Computed values

h-BN (P63/mmc, No. 194), +2.4% [11-20]/[0001] shear strain / r²SCAN+rVV10 / lowest optical-branch frequency at the BZ center (negative for an imaginary mode) 52.11 cm⁻¹
hexagonal CdTe, ε_biax = +3% in the (11-20) plane / HSE06 / lowest optical-branch frequency at the BZ center (negative for an imaginary mode) 32.91 cm⁻¹
BSi2P (I-42d) / PET-OMAD-S (machine-learned potential) / lowest optical-branch frequency at the BZ center (negative for an imaginary mode) 196.4 cm⁻¹ / lattice thermal conductivity (κxx + κyy + κzz)/3 at room temperature 116.7 W/m-K / κL (⊥ c, 300 K) 117.7 W/m-K / phonon thermal conductivity along the c-axis at room temperature 114.8 W/m-K / average κL at room temperature (isotopically pure) 123.9 W/m-K
Na3Ca3P2Sb (P-62m), on the lattice of Na3Sr3P2Sb / HSE06 / calculated minimum direct band gap 1.084 eV
InGaAlBN4 (I-4, No. 82) / RPA@r²SCAN / enthalpy of formation -0.62 eV per atom
CaSiO3 (Cmcm, No. 63) / PBEsol / lowest optical-branch frequency at the BZ center (negative for an imaginary mode) 181.3 cm⁻¹ / lattice thermal conductivity (κxx + κyy + κzz)/3 at room temperature 23.36 W/m-K / average κL at room temperature (isotopically pure) 23.74 W/m-K [expt.: CaSiO3 (wollastonite, P-1): thermal conductivity = 2.5 W/(m K)]
Be2SnSiAs4 (I-4, No. 82), ε_biax = +1.6% in the (110) plane / GW (G0W0 from r²SCAN) / calculated minimum direct band gap 1.540 eV
ScInN2 (P3m1, No. 156) / MN15-L / average electron effective mass 0.18 m_0
Lu2O2Se (P-3m1, No. 164) / PBEsol / calculated bandgap energy 1.96 eV
OsNO2F6 (Cmmm, No. 65), 6 GPa / M06-2X / calculated bandgap energy 7.25 eV
Sr3Ca3SnS8 (R-3m, No. 166) / r²SCAN / calculated minimum direct band gap 1.506 eV
AlSb (F-43m), -3.6% biaxial strain in the (001) plane, other dimensions held / PBEsol (remark: without LO-TO splitting) / highest-frequency Γ mode without LO–TO splitting 342 cm⁻¹ [expt.: unstrained AlSb (F-43m): highest zone-centre phonon = 319 cm⁻¹ (infrared reststrahlen reflectivity)]
Na2TiF6 (P-31m, No. 162) / PET-MAD-S 1.6 (machine-learned potential) / cell volume per atom 12.7 Å^3/atom [expt.: Na2TiF6 (P-3m1): volume = 13.93 Å³/atom (diffraction)]
InAlP2 (P-4m2, No. 115), 1 GPa / HSE06 (remark: without LO-TO splitting) / highest-frequency Γ mode without LO–TO splitting 440 cm⁻¹
Zn2HfTiN4 (P2/m) / PET-OMat-S (machine-learned potential) / enthalpy of formation -0.85 eV per atom
antifluorite K2S / HSE06 / calculated minimum direct band gap 3.453 eV